Within SevenNet-l3i5 (machine-learned potential), RhW2 in Fd-3m (remark: without LO-TO splitting) is found to have an ω_max(Γ) of 386 1/cm.
Pb5Ge4Si3 in P3m1 (lattice parameters set to Sn5Ge4Si3 values) was studied in r²SCAN, where its average distance from each atom to its closest neighbor equals 2.551 Å and its mean distance d_avg of the 4 nearest atoms from the Pb site equals 2.713 Å.
Within r²SCAN, NH4At in Imm2 (remark: without LO-TO splitting) is found to have an ω_max(Γ) of 3417 1/cm.
Ca2Mg3Zn in R-3m was studied in OFR2, where its average volume per atom equals 25 A^3/atom.
Within HSE06+D3(BJ), BSe in R-3m (at p = 1.5 GPa) is found to have an average volume per atom of 15 A^3/atom.
BaRuRhP2 in I-4m2 was studied in r²SCAN, where its density equals 6.716 g/cc, its average distance from each atom to its closest neighbor equals 2.544 Å, its lattice parameter along the a axis equals 3.978 Å, its lattice constant c equals 12.60 Å and its mean distance d_avg of the 4 nearest atoms from the Ru site equals 2.325 Å.
ScPt2Ga4 in R-3m was studied in r²SCAN, where its average volume per atom equals 17 A^3/atom.
Within PBEsol, ordered EuSe0.5Te0.5 in Pmmn is found to have an E_form of -1.9 eV atom⁻¹.
Au4Pd2Ba in I4/mmm was studied in r2SCAN-L, where its density of states within about 0.2 eV of the Fermi energy equals 0.358 states/eV per atom.
Within PBEsol, AlGa2BP4 in Amm2 (remark: without LO-TO splitting) is found to have an ω_max(Γ) of 615 1/cm.
Cd3Ti4 in P6/mmm was studied in HSE06, where its net spin moment equals 0.2 μB/atom.
Co4AlNb in F-43m was studied in TM, where its net spin moment equals 0.5 μB/atom.
Within r²SCAN, YAsO3 in R3m is found to have an average volume per atom of 17 A^3/atom.
Within PET-OMAD-S (machine-learned potential), Pt2SeS in Fmmm is found to have an E_form of -0.3 eV atom⁻¹.
Ge3Si2C in I-4m2 (+1% biaxial strain in the (001) plane, other dimensions held) was studied in HSE06 (remark: doubtful), where its calculated band gap equals 0.2 eV.
InMg5 in P-62m was studied in revTPSS, where its E_form equals -0.1 eV atom⁻¹.
Measurements on unstrained In (I4/mmm) find a resistivity of 8.37 μΩ cm (293 K, handbook value). face-centered tetragonal In (uniaxial strain ε = -0.8% along [110]) was studied in PBEsol, where its resistivity ρ at 300 K equals 7 μΩ-cm.
RhCuAg3 in Cm was studied in r²SCAN, where its average volume per atom equals 15 A^3/atom.
Sn2PtEuSi in I4mm was studied in HSE06, where its E_form equals -0.7 eV atom⁻¹.
Hg3ZnSeTe3 in Pmm2 was studied in GAM, where its calculated band gap equals 0.0 eV.
Within mTASK, Lu2GeMoO8 in I-4 is found to have a calculated band gap of 3.4 eV.
CdLaMg4 in P4/mmm was studied in PBEsol, where its E_form equals -0.1 eV atom⁻¹.
BaSrCaWO6 in F-43m (on the lattice of BaSrCaSeO6) was studied in DD-r2SCANH, where its calculated band gap equals 5.2 eV.
VNbO5 in Pmn2_1 was studied in PBEsol, where its lowest optical phonon frequency at Γ (imaginary shown as negative) equals 37.69 1/cm, its relative permittivity εr (electronic contribution, averaged over directions) equals 5.657 and its long-wavelength index of refraction (isotropic average) equals 2.378.